* triclinic ZrAuGaSn in P-1, no. 2: DFT (r2SCAN) electronic DOS in a window of about ±0.4 eV centered on the Fermi energy 0.411 states/eV per atom
* hexagonal LaAuO2 in P63/mmc, no. 194: HSE06+BSE index of refraction n at a wavelength of 589 nm accounting for electron-hole attraction 2.385
* HfNi2Ge in P63/mmc: MACE-MPA-0 (machine-learned potential) frequency of the lowest Γ-point optical mode (negative values denote imaginary frequencies) 84.96 cm-1
* tetragonal AgIn in P4/nmm, no. 129: AM05 (remark: doubtful) mean Fermi velocity ⟨v_F⟩ 10.37 10⁵ m/s
* Ag2CdGeSe3Te in Cm, +1.6% biaxial strain in the (010) plane: DFT (r2SCAN) d_max from Te to its first coordination shell 2.865 angstrom, strain along the (010) plane normal -1.564 %
* cubic Ti3Si in Pm-3m, no. 221: DFT (PBEsol) (remark: doubtful) mean Fermi velocity ⟨v_F⟩ 2.138 10⁵ m/s
* rhombohedral Ca2Pt3Rh in R-3m, no. 166: DFT (r2SCAN) (ρλ)_c 18.99 10⁻¹⁶ Ω m²
* orthorhombic VWIr2 in Cmmm, no. 65: SevenNet-0 (machine-learned potential) mean atomic volume 15 Å3/atom
* tetragonal MoPtNi2 in I4/mmm, no. 139: hybrid DFT (HSE06) electronic DOS in a window of about ±0.2 eV centered on the Fermi energy 0.513 states/eV per atom, mean Fermi velocity ⟨v_F⟩ 5.232 10⁵ m/s
* VPd3 in Pm-3m, +0.75% uniaxial strain along [111]: MEAM (force field) (remark: not the ground state) mean atomic volume 15 Å3/atom; vs experimental value: unstrained VPd3 (I4/mmm): volume = 14.34 Å³/atom (diffraction)
* CdCoSnSe4 in I-4: DFT (PBEsol) (remark: not the ground state) magnetic moment per atom 0.4 μB/atom
* monoclinic In2GaAsPSb in Cm, no. 8, [100]–[010] shear strain: +3.38%: DFT (r2SCAN) (remark: doubtful: the gap is so narrow that the bands may be crossed or inverted) calculated energy gap 0.1 eV